First-principles data

According to HSE06, chalcopyrite silver indium ditelluride (-0.5% biaxial strain in the (100) plane) has a calculated lowest direct bandgap of 0.989 eV, a strain energy Es of 0.220 meV per atom and an avg. in-plane stress (+ = tension) of -0.216 GPa. Measurements on unstrained AgInTe2 (I-42d) find a smallest direct gap of 1.12 eV (300 K, absorption).

At the HSE06+D3 level, C12H4P2Se2 (P-1) (at 4 GPa) shows a calculated lowest direct bandgap of 0.915 eV.

According to LDA, TiSnPtS₆ (P3m1) (+0.8% biaxial strain in the (0001) plane) has a calculated lowest direct bandgap of 0.347 eV.

According to HSEsol, GeSi₅ (P3̄m1) has a calculated lowest direct bandgap of 1.720 eV.

At the HSE06 level, Li₂MoSe₄ (Fd3̄m) shows a calculated lowest direct bandgap of 1.019 eV and a harmonic mean of the directional hole effective masses of 0.472 mₑ.

According to SCAN+rVV10, rhombohedral potassium niobium oxide (R3m) has a calculated lowest direct bandgap of 3.620 eV.

At the r²SCAN0 level, LiZn2ScO4 (I-42m) shows a calculated lowest direct bandgap of 5.585 eV.

According to HSE06, hexagonal Al₄SiC₄ (at 3 GPa) has a calculated lowest direct bandgap of 2.713 eV and a harmonic mean of the directional hole effective masses of 1.031 mₑ. When Al4SiC4 (hexagonal wurtzite-type Al4SiC4, P63mc) at ambient pressure is measured, the smallest direct gap is 3.2 eV (phase modulated spectroscopic ellipsometry).

At the HSE06+D3 level, SnSiSSe₃ (P2₁/m) (on the lattice of SnGeSSe3) shows a calculated lowest direct bandgap of 1.560 eV.

At the GW (G0W0 from PBE) level, ZnGa₂SnN₄ (Pm) shows a calculated lowest direct bandgap of 0.975 eV.

According to rev-vdW-DF2, niobium(V) fluoride (NbF₅) (P4/n) has a calculated lowest direct bandgap of 4.898 eV.

According to mTASK, Sc3BP4 (R3m) (on the lattice of Al3BP4) has a calculated lowest direct bandgap of 1.629 eV.

According to HSE06, Pb6Mg2TeSSe6 (I4mm) has a calculated lowest direct bandgap of 0.610 eV.

According to DSH, C₇H₇ClO₄ (P1̄) has a calculated lowest direct bandgap of 5.791 eV.

At the evGW0@r²SCAN level, B-tantalum(V) oxide (+0.5% biaxial strain in the (001) plane) shows a calculated lowest direct bandgap of 5.122 eV. As measured, unstrained Ta2O5 (Amm2) has a band gap of 4.0 eV (powder, diffuse reflectance).

According to B3LYP, LaAlTa₂O₈ (I4̄) has a calculated lowest direct bandgap of 5.101 eV.